SnZnLi2S4 in No. 82; PBEsol; calculated bandgap energy 2.15 eV; vs lab value: SnZnLi2S4 (Pc): band gap 2.87 eV (powder, diffuse reflectance)